{"formula": "NbWMo₂", "sg": "P4/mmm, No. 123", "case": "neutral Nb vacancy (VNb), 32-atom supercell", "xc": "r2SCAN", "average outward displacement of the defect's nearest neighbors [Å]": -0.040, "largest host-atom relaxation distance [Å]": 0.040}
{"formula": "NbW₂S₃Te₃", "sg": "Cm, No. 8", "xc": "r2SCAN", "average DOS within approximately ±0.2 eV of the Fermi level [states/eV per atom]": 0.370}
{"formula": "In3Al2As5", "sg": "C2/m", "xc": "GAM", "average DOS within approximately ±0.4 eV of the Fermi level [states/eV per atom]": 0.472}
{"formula": "NiCu₂Al", "sg": "I-4m2, No. 119", "case": "neutral Cu vacancy (VCu) (site 1 of 2), 32-atom supercell", "xc": "HSE12s", "average DOS within approximately ±0.4 eV of the Fermi level [states/eV per atom]": 0.300}
{"formula": "MgZrRh", "sg": "Pnma", "case": "(001) surface, 16.3 Å film", "xc": "r2SCAN", "average DOS within approximately ±0.2 eV of the Fermi level [states/eV per atom]": 0.667}
{"formula": "La₂Y₃", "sg": "R-3m, No. 166", "case": "(10-11) surface plane, film thickness 9.3 Å", "xc": "r²SCAN+SOC", "work function [eV]": 3.00}
{"formula": "Sc₂Pd₁₂BiSb", "sg": "I4/mmm, No. 139", "xc": "r2SCAN", "calculated bandgap [eV]": 0.00}
{"formula": "kieserite-type H₂NiSeO₅", "xc": "r2SCAN", "strong-absorption onset (α = 10 μm⁻¹) [eV]": 4.507, "power reflection coefficient at 589 nm [%]": 9.762, "real refractive index (589 nm)": 1.909, "extinction coefficient at 589 nm": 0.000, "real refractive index (193 nm)": 1.839, "extinction coefficient at 193 nm": 0.496}
{"formula": "Bi₂STeCl₂", "sg": "Cm, No. 8", "xc": "HSE06+D3", "calculated bandgap [eV]": 1.63}
{"formula": "NbPtGe", "sg": "P2₁/m, No. 11", "case": "neutral Nb vacancy (VNb) (next to 5 Ge and 5 Pt), 36-atom supercell", "xc": "MS0", "average DOS within approximately ±0.4 eV of the Fermi level [states/eV per atom]": 0.492}
{"formula": "ScRu₄Sn₃", "sg": "I4/mmm, No. 139", "xc": "PBEsol", "lowest ω_opt(Γ) (< 0 if imaginary) [cm⁻¹]": 131.8}
{"formula": "Zn₈STe₇", "sg": "R3m, No. 160", "case": "neutral Te vacancy (VTe) (site 5 of 7), pure-element reservoirs, 48-atom supercell", "xc": "r2SCAN", "remark": "doubtful: the cells may differ in a second way, such as a distortion that only some of them made, so their differences needn't come from the stated change", "formation enthalpy [eV]": 3.54}
{"formula": "Ca₃Al₂Si₂", "sg": "Immm, No. 71", "xc": "PBEsol", "volume [Å³/atom]": 23.8, "expt.": "volume 23.85 Å³/atom (diffraction)"}
{"formula": "ilmenite-type magnesium metasilicate", "xc": "r²SCAN0", "calculated largest eigenvalue gap in the neighborhood of the Fermi level [eV]": 9.773, "calculated highest occupied to lowest unoccupied eigenvalue gap [eV]": 9.773, "expt.": "MgSiO3 (enstatite, Pbca): band gap 8.8 eV (300 K, normal-incidence specular reflectance)"}
{"formula": "rutile germanium(IV) oxide", "sg": "P4₂/mnm, No. 136", "case": "Rh at the Ge position (RhGe), substituted fraction x = 1/16", "xc": "r2SCAN", "M_tot per cell [Bohr magnetons]": 1, "largest atomic spin magnetic moment [Bohr magnetons]": 0.555}
{"formula": "NbO (niobium(II) oxide)", "sg": "Pm-3m, No. 221", "case": "(110) surface plane, film thickness 9.9 Å", "xc": "optB88-vdW", "average DOS within approximately ±0.2 eV of the Fermi level [states/eV per atom]": 0.617}
{"formula": "modified-fluorite ruthenia", "xc": "PBEsol+DMFT", "largest lasting magnetic moment of any d shell in the paramagnetic regime [Bohr magnetons]": 0.529, "highest instantaneous on-site magnetic moment of the d electrons [Bohr magnetons]": 1.677}
{"formula": "Sr₃Co₂O₄Cl₂", "sg": "I4/mmm, No. 139", "case": "(101) surface plane, film thickness 7.6 Å", "xc": "PBEsol", "work function [eV]": 4.00}
{"formula": "TaW₂Mo", "sg": "Fm-3m, No. 225", "case": "(110) surface plane, film thickness 4.5 Å", "xc": "SOGGA", "work function [eV]": 4.56}
{"formula": "Si2CN4", "sg": "Pc", "case": "Se substituting for Si, 1 in 8", "xc": "WC", "remark": "doubtful: it includes the strain energy of another functional's geometry", "substitution energy [eV]": 6.42}
{"formula": "Zn₂CdTe₃", "sg": "Cmc2₁, No. 36", "case": "(100) surface plane, film thickness 6.6 Å", "xc": "HSE06", "average nearest-neighbor distance [Å]": 2.630, "film thickness measured between the outermost atomic centers [Å]": 4.930, "shortest interatomic distance [Å]": 2.578}
{"formula": "KNaSr₂Br₆", "sg": "R3, No. 146", "xc": "HSE06", "calculated bandgap [eV]": 5.71}
{"formula": "double perovskite lanthanum zinc titanate", "case": "(010) surface plane, film thickness 8.4 Å", "xc": "HSE06", "electron affinity (EA) [eV]": 2.03}
{"formula": "Ba₂CdWO₆", "sg": "I4/m, No. 87", "case": "Ca at the Ba position (CaBa), substituted fraction x = 1/6", "xc": "HSE06", "substitution energy [eV]": 0.60}
{"formula": "Cd5S3Se2", "sg": "Immm", "case": "(100) surface, 3.9 Å film", "xc": "PBEsol", "surface energy per unit area [J m⁻²]": 0.41}
{"formula": "AsPSe₃", "sg": "C2/m, No. 12", "xc": "PBEsol+D3(BJ)", "remark": "doubtful: it includes the strain energy of another functional's geometry", "mixing energy relative to P₂Se₃ and As₂Se₃ in the C2/m structure [meV/atom]": 0.754}
{"formula": "BaAl₄O₇", "sg": "Pmn2₁, No. 31", "xc": "SevenNet-l3i5+D3(BJ) (machine-learned potential)", "bulk modulus B [GPa]": 49}
{"formula": "ZrMoN₂", "sg": "Pnma, No. 62", "xc": "PBEsol", "bulk modulus B [GPa]": 304}
{"formula": "SnGe₄SSe₄", "sg": "R3m, No. 160", "case": "(11-20) surface plane, film thickness 5.9 Å", "xc": "HLE16", "electron affinity (EA) [eV]": 4.88}
{"formula": "Ni₂CuAl₄", "sg": "R-3m, No. 166", "case": "(11-20) surface plane, film thickness 6.1 Å", "xc": "optB88-vdW", "work function [eV]": 4.57}
{"formula": "Pd6Sn2Si", "sg": "P-62m", "case": "(10-10) surface, 18.0 Å film", "xc": "PBEsol", "work function [eV]": 4.65}
{"formula": "SnGeO₂", "sg": "P4/nmm, No. 129", "case": "neutral native Ge interstitial (Geᵢ), pure-element reservoirs, 32-atom supercell", "xc": "r²SCAN+rVV10", "formation enthalpy [eV]": 3.77}